{"compound": "HfNb2Ni4Si8Ta", "space_group": "I4mm", "system": "ferromagnetic (101) planes stacked antiferromagnetically", "method": "DFT-PBEsol", "magnetic moment per atom [Bohr magnetons per atom]": 0.0}
{"compound": "CFN", "space_group": "Imm2", "method": "GLLB-SC", "remark": "doubtful", "harmonic mean of the directional hole effective masses [m_e]": 5.611}
{"compound": "Au2CaGeS2Se2", "space_group": "C2", "method": "HSE06+D3", "average electron effective mass [m_e]": 0.30}
{"compound": "ordered In0.5Ga0.5N", "space_group": "R3m", "method": "GFN1-xTB (tight binding)", "atomic volume [Å3/atom]": 15}
{"compound": "AuCs3Ge4", "space_group": "Pmmn", "system": "uniaxial strain ε = -0.5% along [010]", "method": "HSE06@PBE", "theoretical band gap [eV]": 1.3}
{"compound": "Cd6LaSc", "space_group": "P4/mmm", "system": "+1.6% biaxial strain in the (001) plane, other dimensions held", "method": "DFT-PBEsol", "mean density of states in a window of roughly ±0.2 eV centred on E_F [states/eV per atom]": 0.414, "strain energy per atom [meV per atom]": 4.057, "average in-plane stress (tensile positive) [GPa]": 2.073}
{"compound": "Ir7Nb5", "space_group": "Pmm2", "system": "ε = +2.4% along [010], all other strain components zero", "method": "DFT-r2SCAN", "mean density of states in a window of roughly ±0.4 eV centred on E_F [states/eV per atom]": 0.793, "strain energy per atom [meV per atom]": 11.83, "uniaxial stress (+ tensile, − compressive) [GPa]": 10.14}
{"compound": "Ba3Bi2O7", "space_group": "I4/mmm", "system": "(001) plane strained biaxially by +3%", "method": "DFT-r2SCAN", "remark": "doubtful: two programs disagree under PBEsol", "shortest Ba–neighbor distance in the first coordination shell [Å]": 2.508}
{"compound": "alpha-vanadium pentoxide", "method": "rVV10", "harmonic mean of the directional hole effective masses [m_e]": 2.481}
{"compound": "Bi4Ga5InP2", "space_group": "P3m1", "method": "DFT (LDA)", "remark": "doubtful: it includes the strain energy of another functional's geometry", "heat of formation [eV atom⁻¹]": 0.0}
{"compound": "NbS3-I", "space_group": "P-1", "system": "-1.6% biaxial strain in the (001) plane", "measured": "unstrained NbS3 (type II, P21/m): band gap = 0.38 eV (Peierls (CDW) gap 2Δ, below the Peierls transition, resistivity)", "method": "DFT-PBEsol", "theoretical lowest direct band-gap energy E_dir [eV]": 0.620}
{"compound": "actinium oxide (Ac2O3)", "space_group": "P-3m1", "system": "(0001) plane strained biaxially by -1%", "measured": "unstrained Ac2O3 (P-3m1): volume = 18.16 Å³/atom (diffraction)", "method": "DFT-r2SCAN", "atomic volume [Å3/atom]": 18}
{"compound": "BiLiO2", "space_group": "P21/m", "measured": "BiLiO2 (Ibam): volume = 14.51 Å³/atom (diffraction)", "method": "HSE06+D3", "atomic volume [Å3/atom]": 14}
{"compound": "CdCl6CsGa", "space_group": "P312", "method": "PBEsol+D3(BJ)", "atomic volume [Å3/atom]": 30}
{"compound": "Ni3Cd4", "space_group": "R-3m", "method": "DFT-r2SCAN", "atomic volume [Å3/atom]": 18}
{"compound": "La2Pt8NiPd", "space_group": "P63/mmc", "method": "SCAN+rVV10", "remark": "doubtful: it includes the strain energy of another functional's geometry", "heat of formation [eV atom⁻¹]": -0.8}
{"compound": "HfS3SeW", "space_group": "R3m", "system": "same cell size and shape as TiWS3Se", "method": "rVV10", "mean density of states in a window of roughly ±0.2 eV centred on E_F [states/eV per atom]": 0.250}
{"compound": "Cu6GaPt", "space_group": "P-6m2", "method": "PET-OMat-S (machine-learned potential)", "C44 [GPa]": 35.82, "Voigt-Reuss-Hill Poisson ratio ν_VRH": 0.370, "polycrystalline P-wave velocity [km s⁻¹]": 4.357, "v_t (polycrystal) [km s⁻¹]": 1.977, "Debye characteristic temperature from elastic data [K]": 283.8}
{"compound": "Al5CoNiTa", "space_group": "Pmm2", "method": "DFT-HSE06", "atomic volume [Å3/atom]": 14}
{"compound": "Al8Cu2Ni3Rh3", "space_group": "P4/mmm", "method": "HSEsol", "atomic volume [Å3/atom]": 12}
{"compound": "layered lithium cobalt oxide", "measured": "formation enthalpy = -678.1 kJ/mol (powder, 298 K, high-temperature oxide melt drop solution calorimetry)", "method": "DFT-PBEsol", "heat of formation [eV atom⁻¹]": -1.6}
{"compound": "YBiO2Te", "space_group": "P21/m", "system": "on the lattice of LaBiO2Te", "method": "DFT-HSE06", "theoretical band gap [eV]": 1.9}
{"compound": "Ba2LaO6Ru", "space_group": "R-3", "system": "uniaxial strain ε = +1.6% along [1-100]", "method": "TASK", "magnetic moment per atom [Bohr magnetons per atom]": 0.3}
{"compound": "Cr3CsK2Te6", "space_group": "C2/m", "system": "ferromagnetic (001) planes stacked antiferromagnetically", "method": "DFT-r2SCAN", "theoretical density [g/cm^3]": 5.062, "mean NN distance [Å]": 2.975}